Calculated properties

Task: estimate the optB88-vdW result for AsB2Sb (No. 160) ([0001] axis strained uniaxially by +2%).
Answer: mean atomic volume 16.6 Å³/atom

Q: What does PET-OMAD-S (machine-learned potential) give for scandium indium gallium nitride (ScIn2GaN4) (No. 8)?
A: The mean atomic volume is 14.1 Å³/atom.

Task: estimate the DFT-LDA result for GeIn2MgO6 (No. 187).
Answer: mean atomic volume 11.5 Å³/atom

Q: What does MACE-MPA-0 (machine-learned potential) give for tungsten molybdenum oxide (W3MoO12) (No. 47)?
A: The mean atomic volume is 14.4 Å³/atom.

Task: estimate the PET-OMAD-S (machine-learned potential) result for AlCuSe4Si (No. 82).
Answer: mean atomic volume 22.0 Å³/atom

Task: estimate the PET-OMat-S (machine-learned potential) result for NbTi3O8 (Immm) (-0.5% biaxial strain in the (001) plane).
Answer: mean atomic volume 11.0 Å³/atom

Task: estimate the GGA-PBE result for tungsten molybdenum nitride (WMoN2) (No. 156) ([0001] axis strained uniaxially by +2.25%).
Answer: mean atomic volume 11.9 Å³/atom

Task: estimate the optB88-vdW result for rock-salt HfC (Fm-3m).
Answer: mean atomic volume 12.5 Å³/atom

Q: What does MACE-MPA-0 (machine-learned potential) give for GeO7Sc2Si (No. 8) (8 GPa)?
A: The mean atomic volume is 11.7 Å³/atom.

Q: What does DFT-LDA give for AlAsBN (No. 187)?
A: The mean atomic volume is 16.4 Å³/atom.

Task: estimate the rev-vdW-DF2 result for B3Ga2InN6 (No. 146) (3 GPa).
Answer: mean atomic volume 11.0 Å³/atom

Task: estimate the GGA-PBE result for intermetallic AgCuAl2 (No. 187).
Answer: mean atomic volume 15.4 Å³/atom

Task: estimate the r²SCAN result for fluorite-type bismuth dioxide.
Answer: mean atomic volume 13.6 Å³/atom
In experiments on BiO2 (P21/m), the volume is 23.80 Å³/atom (298 K, diffraction).

Task: estimate the MS2 result for α-quartz SiO2 (P3121) (-2% biaxial strain in the (0001) plane).
Answer: mean atomic volume 12.3 Å³/atom
As measured, unstrained SiO2 (P3221) has a volume of 12.56 Å³/atom (298 K, diffraction).

Task: estimate the PET-OMat-S (machine-learned potential) result for NaLaSn2O6 (Fm-3m).
Answer: mean atomic volume 13.5 Å³/atom

Q: What does GGA-PBE give for Nb2GaC MAX phase (P63/mmc)?
A: The mean atomic volume is 14.5 Å³/atom.

Q: What does rev-vdW-DF2 give for zirconium tantalum niobium nitride (ZrTaNb2N4) (No. 187) ([0001] axis strained uniaxially by +3%)?
A: The mean atomic volume is 11.2 Å³/atom.

Task: estimate the r²SCAN result for Ge3Ni2Pt2Si (No. 6).
Answer: mean atomic volume 14.6 Å³/atom

Q: What does SevenNet-l3i5 (machine-learned potential) give for Cs2Pt3S2Se2 (No. 42) ([100] axis strained uniaxially by +1.5%)?
A: The mean atomic volume is 30.2 Å³/atom.

Q: What does GGA-PBEsol give for ZrSi2-type hafnium digermanide?
A: The mean atomic volume is 17.5 Å³/atom.
In experiments on HfGe2 (Cmcm), the volume is 18.03 Å³/atom (diffraction).

Task: estimate the PBE+U result for double perovskite Ba2GdO6Sb.
Answer: mean atomic volume 15.7 Å³/atom

Task: estimate the MACE-MPA-0 (machine-learned potential) result for cubic PZO (relaxed from Pm-3m).
Answer: mean atomic volume 14.9 Å³/atom
Experiment gives PbZrO3 (Pbam) a volume of 14.25 Å³/atom (300 K, diffraction).

Q: What does optB88-vdW give for SrO (P63/mmc)?
A: The mean atomic volume is 17.1 Å³/atom.
Measurements on SrO (Fm-3m) find a volume of 17.01 Å³/atom (diffraction).

Task: estimate the GGA-PBE result for AsCa6N2Sb (No. 225) ((110) biaxial strain, ε = -2.4%).
Answer: mean atomic volume 21.6 Å³/atom

Task: estimate the PET-OMat-S (machine-learned potential) result for hafnium zirconium nitride (HfZrN) (No. 65).
Answer: mean atomic volume 15.8 Å³/atom

Q: What does GFN1-xTB (tight binding) give for tungsten molybdenum selenide (WMo3Se8) (No. 187) (remark: doubtful: it relaxed to a cell whose proportions differ from the given one's by over 8%)?
A: The mean atomic volume is 19.7 Å³/atom.

Task: estimate the SevenNet-0 (machine-learned potential) result for gold aluminum manganese oxide (AuAlMn3O8) (No. 8) (remark: doubtful: it relaxed to a cell whose proportions differ from the given one's by over 8%).
Answer: mean atomic volume 11.8 Å³/atom

Task: estimate the r²SCAN result for hafnium vanadium nitride (HfVN2) (No. 187).
Answer: mean atomic volume 12.0 Å³/atom

Task: estimate the optB88-vdW result for WC-type niobium nitride ((0001) biaxial strain, ε = -1%).
Answer: mean atomic volume 10.8 Å³/atom
When unstrained NbN (P-6m2) is measured, the volume is 10.44 Å³/atom (diffraction).

Q: What does PET-MAD-S 1.6 (machine-learned potential) give for B1 strontium sulfide ((110) biaxial strain, ε = +1.2%)?
A: The mean atomic volume is 28.1 Å³/atom.
In experiments on unstrained SrS (Fm-3m), the volume is 27.14 Å³/atom (diffraction).

Q: What does SevenNet-0 (machine-learned potential) give for lithium lead tantalum oxide (Li2PbTa2O7) (No. 139)?
A: The mean atomic volume is 12.3 Å³/atom.

Task: estimate the PET-OMAD-S (machine-learned potential) result for Ta6CN5 (P2/m) (at 3 GPa).
Answer: mean atomic volume 10.5 Å³/atom